Benchmark for ScP (Fm-3m)

Volume: calculated: a learned potential, on a structure that the potential relaxed and DFT didn't, by a learned potential, on a structure that it relaxed and DFT didn't 18.51 Å³/atom | measured: 18.74 Å³/atom (diffraction)
Formation energy: calculated: a learned potential, on a structure that the potential relaxed and DFT didn't, by a learned potential, on a structure that it relaxed and DFT didn't -1.635 eV/atom | measured: -343 kJ/mol, or -1.78 eV/atom (formation enthalpy, 298 K, Knudsen effusion at 1767-2209 K)